Simulation summary

HfSeS (P2₁/m, no. 11) was studied in HSE06 hybrid DFT, where its calculated bandgap energy equals 1.54 eV. Within HSE06 hybrid DFT, CdZnSeS (Pmm2, no. 25) is found to have a calculated bandgap energy of 1.98 eV. In the lab, Cd0.5Zn0.5S0.5Se0.5 (wurtzite, P63mc) shows a band gap of 2.43 eV (film, 300 K, optical transmission). Within r2SCAN meta-GGA, FeB-type hafnium monosilicide is found to have a calculated bandgap energy of 0.00 eV. NaZn₄Sb₃ (P6₃/mmc, no. 194) was studied in r2SCAN meta-GGA, where its calculated bandgap energy equals 0.00 eV. BaBe2N2 (I4/mcm) was studied in r2SCAN meta-GGA, where its calculated bandgap energy equals 1.59 eV. Within r2SCAN meta-GGA, K₃Y₂V₃O₁₂ (Ia3̄d, no. 230) is found to have a calculated bandgap energy of 3.89 eV. Within HSE06 hybrid DFT, NaZnScTe3 (Cmcm) is found to have a calculated bandgap energy of 1.65 eV. Within r2SCAN meta-GGA, KNa₂Sb (Fm3̄m, no. 225) is found to have a calculated bandgap energy of 1.44 eV. Experimentally, KNa2Sb (Fm-3m) has a band gap of 1.0 eV. Within HSE06 hybrid DFT, Rb₃Ga₅Al₄ (I4̄m2, no. 119) is found to have a calculated bandgap energy of 0.38 eV. YAH (yttrium orthoaluminate) was studied in DD-r2SCANH with spin-orbit coupling, where its calculated bandgap energy equals 6.79 eV. Within HSE06 hybrid DFT, YPO4 (Cmcm) is found to have a calculated bandgap energy of 7.70 eV. In the lab, YPO4 (I41/amd) shows a band gap of 8.1 eV. Within r2SCAN+rVV10, LaGeI (P-3m1) is found to have a calculated bandgap energy of 0.00 eV. Within HSE06+D3, Zn₂SeBr₂ (Cmc2₁, no. 36) is found to have a calculated bandgap energy of 3.32 eV. CsYHgSe3 (Cmcm) was studied in r2SCAN+rVV10, where its calculated bandgap energy equals 1.85 eV. As measured, it has a band gap of 2.54 eV (single crystal, (001) face, single-crystal optical absorption). K₂VO₂(BO₃) (Pm, no. 6) was studied in HSE06 hybrid DFT, where its calculated bandgap energy equals 3.01 eV. Within HSE06 hybrid DFT, KGeF₃ (R3m, no. 160) is found to have a calculated bandgap energy of 5.50 eV. TaSbO₄ (C2/c, no. 15) was studied in HSE06 hybrid DFT, where its calculated bandgap energy equals 3.54 eV. As measured, TaSbO4 (phase not stated) has a band gap of 3.7 eV (powder). Within HSE06 hybrid DFT, Y2GeCl2 (P-3m1) is found to have a calculated bandgap energy of 0.44 eV. Rb₂As₃ (Fmmm, no. 69) was studied in HSE06 hybrid DFT, where its calculated bandgap energy equals 0.94 eV. Within HSE06 hybrid DFT, GaAsO4 (Cmcm) is found to have a calculated bandgap energy of 4.05 eV. Pd₄SiP (P4/mmm, no. 123) was studied in DFT (PBEsol), where its calculated bandgap energy equals 0.00 eV. KBeBO3 (P63/m) was studied in r2SCAN+rVV10, where its calculated bandgap energy equals 4.71 eV. aluminum monosulfide (P6₃/mmc, no. 194) was studied in r2SCAN+rVV10, where its calculated bandgap energy equals 1.69 eV. Within r2SCAN+rVV10, zirconium tetrachloride (Pca2₁, no. 29) is found to have a calculated bandgap energy of 3.98 eV. Within HSE06 hybrid DFT, cesium hexachloroniobate(V) (R3̄, no. 148) is found to have a calculated bandgap energy of 3.37 eV. Within GW (G0W0@r2SCAN), NaLi2AlAs2 (I-42d) (start: r²SCAN) is found to have a calculated bandgap energy of 2.57 eV. Within DFT (PBEsol), MgPt₂ZnSn₂ (P4̄m2, no. 115) is found to have a calculated bandgap energy of 0.00 eV. CuSiSe₂Cl (Pmn2₁, no. 31) was studied in r2SCAN+D4, where its calculated bandgap energy equals 0.40 eV. Hg₃Al₂S₂Br₄ (P1̄, no. 2) (start: r²SCAN) was studied in GW (G0W0@r2SCAN), where its calculated bandgap energy equals 3.62 eV. Within r2SCAN meta-GGA, CaYAl₂Si₂ (P6̄m2, no. 187) is found to have a calculated bandgap energy of 0.00 eV. LaGaN₂ (I4̄2d, no. 122) was studied in HSE06 hybrid DFT, where its calculated bandgap energy equals 2.97 eV. MgAu₂Ga (Fm3̄m, no. 225) was studied in r2SCAN meta-GGA, where its calculated bandgap energy equals 0.00 eV.